First-principles data

compound & symmetry & system & expt. & method & remark & result \\
\hline
InCu$_{4}$Sn & F$\bar{4}$3m & - & - & PET-MAD-S 1.6 (machine-learned potential) & - & arithmetic mean of the Voigt and Reuss shear moduli 30.50 GPa; isotropic Young's modulus in the Voigt–Reuss–Hill (VRH) scheme 82.77 GPa; stiffness matrix element C11 120.3 GPa; stiffness matrix element C12 84.52 GPa; stiffness matrix element C44 43.63 GPa; Poisson's ratio (Voigt–Reuss–Hill average) 0.357 \\
TiVAlN & P$\bar{6}$m2 & at the lattice parameters of TiTaAlN & - & PBEsol & - & DOS within ~0.2 eV of E$_{F}$ 0.702 states/eV per atom \\
GeSi$_{2}$ & C2/m & - & - & evGW0@r²SCAN & - & theoretical energy gap 1.04 eV \\
FrScS$_{2}$ & P6$_{3}$/mmc & at the lattice parameters of FrScSe$_{2}$ & - & PET-MAD-S 1.6 (machine-learned potential) & - & lowest Γ-point phonon frequency excluding acoustic modes (imaginary reported as negative) 25.22 cm⁻¹ \\
tin sesquisulfide & P$\bar{3}$m1 & - & Sn2S3 (orthorhombic, Pnma): formation enthalpy = -263.6 kJ/mol (298 K) & rVV10 & - & ΔE$_{f}$ -0.51 eV/atom \\
IrAsTe & Pca21 & - & - & mBJ & - & theoretical direct band gap 1.558 eV \\
Ag$_{2}$AlGaO$_{4}$ & P$\bar{3}$m1 & m/n superlattice, m = 1, n = 1 & - & PBEsol & - & electron effective mass m* 0.40 m_e \\
germanium tetrafluoride & I$\bar{4}$3m & external pressure of 6 GPa & - & vdW-DF-cx & - & theoretical direct band gap 4.697 eV \\
CaPbHf$_{2}$O$_{6}$ & Imm2 & - & - & r2SCAN & - & harmonic average of the effective mass of holes over crystal directions 1.725 m_e \\
rock-salt calcium oxide & Fm$\bar{3}$m & -2% biaxial strain parallel to (110) & unstrained CaO (Fm-3m): volume = 13.97 Å³/atom (293 K, diffraction) & BLYP+D3 & - & volume per atom 13.4 Å3/atom \\
HfNbSn & I4/mmm & - & - & HSE06 & without LO-TO splitting & highest-frequency Γ mode without LO–TO splitting 246 cm⁻¹ \\
Ca$_{2}$SeH$_{2}$ & P$\bar{3}$m1 & - & - & MACE-MPA-0 (machine-learned potential) & - & arithmetic mean of the Voigt and Reuss shear moduli 31.52 GPa; isotropic Young's modulus in the Voigt–Reuss–Hill (VRH) scheme 76.83 GPa; stiffness matrix element C11 78.77 GPa; stiffness matrix element C12 21.12 GPa; stiffness matrix element C13 30.83 GPa; stiffness matrix element C33 89.55 GPa \\
NbCrN & P4/nmm & - & volume = 11.36 Å³/atom (diffraction) & r²SCAN+SOC & - & volume per atom 11.1 Å3/atom \\
Ti$_{2}$Mg & I4/mmm & - & - & PBEsol & without LO-TO splitting & highest-frequency Γ mode without LO–TO splitting 286 cm⁻¹ \\
Sr$_{2}$CuO$_{2}$F$_{2}$ & I4/mmm & - & - & PBEsol & - & volume per atom 14.1 Å3/atom \\
B5N4Sb & I-4 & - & - & GFN1-xTB (tight binding) & - & stiffness matrix element C13 155.7 GPa; stiffness matrix element C33 460.7 GPa; stiffness matrix element C44 219.2 GPa; Poisson's ratio (Voigt–Reuss–Hill average) 0.221; Vickers hardness H$_{V}$ from an empirical formula 24.86 GPa; v$_{L}$ (polycrystal) 9.695 km s⁻¹ \\
CoAl$_{4}$ & I4/mmm & - & CoAl4 (γ): formation enthalpy = -161 kJ/mol & r2SCAN & - & ΔE$_{f}$ -0.21 eV/atom \\
Ag4S3O3 & P1 & +1% biaxial strain in the (100) plane & - & r2SCAN & - & unit-cell edge length a 4.117 angstrom; lattice constant b 6.001 angstrom; c lattice constant 7.399 angstrom; density ρ 5.691 g/cm³; mean nearest-neighbour (NN) spacing 2.117 angstrom; minimum first-shell coordination distance d$_{min}$ of Ag 1.993 angstrom \\
VSnSSe$_{3}$ & Cm & - & - & r²SCAN+D3(BJ) & doubtful: the cells may differ in a second way, such as a distortion that only some of them made, so their differences needn't come from the stated change & lowest Γ-point phonon frequency excluding acoustic modes (imaginary reported as negative) 24.99 cm⁻¹ \\
MnMoN$_{2}$ & P6$_{3}$/mmc & - & - & HSE06 & not the ground state & lowest Γ-point phonon frequency excluding acoustic modes (imaginary reported as negative) 92.66 cm⁻¹ \\
Na2Li2PtO4 & C2/m & - & - & LDA & doubtful: it includes the strain energy of another functional's geometry & ΔE$_{f}$ -1.61 eV/atom \\
Y$_{2}$ZnFe$_{3}$ & R$\bar{3}$m & - & - & r2SCAN & doubtful & stiffness matrix element C44 29.94 GPa; Poisson's ratio (Voigt–Reuss–Hill average) 0.365; v$_{L}$ (polycrystal) 4.076 km s⁻¹; shear sound speed (polycrystalline) 1.879 km s⁻¹; elastic Debye temperature θ$_{D}$ 243.5 K \\
PdB3 & P-6m2 & - & - & r²SCAN+SOC & - & volume per atom 8.7 Å3/atom \\
BeZn$_{3}$S$_{4}$ & P$\bar{4}$3m & - & - & r2SCAN & - & directionally averaged lattice thermal conductivity κ$_{L}$ at room temperature 17.88 W m⁻¹ K⁻¹; isotopically pure lattice thermal conductivity κ$_{pure}$ at room temperature, averaged over x, y and z 19.26 W m⁻¹ K⁻¹ \\
Ti$_{2}$SnS$_{5}$Se & P3m1 & at the lattice parameters of Hf$_{2}$SnS$_{5}$Se & - & rVV10 & - & lowest Γ-point phonon frequency excluding acoustic modes (imaginary reported as negative) -93.26 cm⁻¹ \\
LuMgPO & R$\bar{3}$m & - & - & HSE06 & - & theoretical energy gap 2.66 eV \\
Pt6SnPb5 & R32 & - & - & PET-MAD-S 1.6 (machine-learned potential) & without LO-TO splitting & highest-frequency Γ mode without LO–TO splitting 160 cm⁻¹ \\
K$_{2}$NaLuF$_{6}$ & I4/m & - & - & r2SCAN & - & volume per atom 15.9 Å3/atom \\
Rh$_{3}$Ag$_{2}$Sb & P$\bar{3}$m1 & -2.4% biaxial strain parallel to (0001) & - & PBEsol & - & lowest Γ-point phonon frequency excluding acoustic modes (imaginary reported as negative) 89.84 cm⁻¹ \\
SrPtAuIn & R3m & - & - & r²SCAN+SOC & - & theoretical energy gap 0.00 eV \\
InB$_{3}$N$_{4}$ & P$\bar{4}$3m & - & - & LDA & doubtful: it includes the strain energy of another functional's geometry & ΔE$_{f}$ -0.55 eV/atom \\
HfSSe & P3m1 & - & - & HSE06+D3(BJ) & - & theoretical direct band gap 1.777 eV \\